Ba2LiAs (P63/mmc) was studied in GGA-PBE, where its largest atomic magnetic moment equals 0.04 μB, its magnetization equals 0.03 T, its magnitude of the spin polarization at the Fermi level equals 33 % and its lowest energy among non-FM spin configurations, referenced to FM equals 4.5 meV per magnetic atom.
As measured, Cu2O5S (C2/m) has an ordered moment of 0.86 μB (monoclinic dolerophanite, for Cu, 1.5 K, neutron powder diffraction). dolerophanite (Cu2O5S) was studied in r²SCAN, where its largest atomic magnetic moment equals 0.65 μB.
FeNaF4 (Fdd2) was studied in r2SCAN+U, where its largest atomic magnetic moment equals 4.00 μB, its magnetization equals 0.00 T and its lowest energy among non-FM spin configurations, referenced to FM equals -40.6 meV per magnetic atom.
ZnMnF5 (C2/c) was studied in r2SCAN+U+rVV10, where its largest atomic magnetic moment equals 3.23 μB, its magnetization equals 0.00 T and its lowest energy among non-FM spin configurations, referenced to FM equals -4 meV per magnetic atom.
Within r²SCAN, Co4Fe3Ti (P4/mmm) is found to have a largest atomic magnetic moment of 3.15 μB, a magnetization of 1.86 T, a magnitude of the spin polarization at the Fermi level of 1 % and a lowest energy among non-FM spin configurations, referenced to FM of 277 meV per magnetic atom.
TiPdF6 (P312) was studied in r²SCAN, where its largest atomic magnetic moment equals 1.45 μB, its magnetization equals 0.00 T and its lowest energy among non-FM spin configurations, referenced to FM equals -3.4 meV per magnetic atom.
LiCr2AsO6 (R3) was studied in r2SCAN+U, where its largest atomic magnetic moment equals 2.40 μB, its magnetization equals 0.00 T and its lowest energy among non-FM spin configurations, referenced to FM equals -30 meV per magnetic atom.
Experimentally, CuLi2O2 (orthorhombic Immm) has an ordered moment of 0.96 μB (for Cu, powder neutron diffraction). CuLi2O2 (C2/m) was studied in r²SCAN, where its largest atomic magnetic moment equals 0.63 μB.
Within r²SCAN, ReNbCl6 (Fm-3m) is found to have a largest atomic magnetic moment of 1.44 μB, a magnetization of 0.00 T and a magnitude of the spin polarization at the Fermi level of 100 %.
When CoFeMnSi (F-43m) is measured, the ordered moment is 2.22 μB (polycrystal, for Mn, 295 K, XMCD sum rules) and the saturation moment per atom is 0.8825 μB (single crystal, 50 K, magnetometry). Within r²SCAN, LiMgPdSn-type CoFeMnSi is found to have a largest atomic magnetic moment of 2.82 μB, a magnetization of 1.08 T, a magnitude of the spin polarization at the Fermi level of 98 % and a lowest energy among non-FM spin configurations, referenced to FM of 59 meV per magnetic atom.
Within r²SCAN, Li2EuAs2 (I4/mmm) is found to have a largest atomic magnetic moment of 6.82 μB, a magnetization of 0.83 T, a magnitude of the spin polarization at the Fermi level of 78 % and a lowest energy among non-FM spin configurations, referenced to FM of 7 meV per magnetic atom.
ThMn2C2 (P-3m1) was studied in r²SCAN, where its largest atomic magnetic moment equals 2.90 μB, its magnetization equals 0.00 T, its magnitude of the spin polarization at the Fermi level equals 0.0 % and its lowest energy among non-FM spin configurations, referenced to FM equals -148 meV per magnetic atom.
Pt6NiCo (Fm-3m) was studied in r²SCAN, where its largest atomic magnetic moment equals 2.30 μB, its magnetization equals 0.50 T, its magnitude of the spin polarization at the Fermi level equals 24 % and its lowest energy among non-FM spin configurations, referenced to FM equals 34 meV per magnetic atom.
WMnRbBr6 (Pmma) was studied in r2SCAN+U+rVV10, where its largest atomic magnetic moment equals 4.52 μB and its magnetization equals 0.00 T.
Within r2SCAN+U, W2O5 (C2/c) is found to have a largest atomic magnetic moment of 0.36 μB, a magnetization of 0.00 T and a lowest energy among non-FM spin configurations, referenced to FM of -11.2 meV per magnetic atom.
OsGd2H6 (Fm-3m) was studied in r²SCAN, where its largest atomic magnetic moment equals 7.16 μB, its magnetization equals 1.90 T, its magnitude of the spin polarization at the Fermi level equals 18 % and its lowest energy among non-FM spin configurations, referenced to FM equals 25 meV per magnetic atom.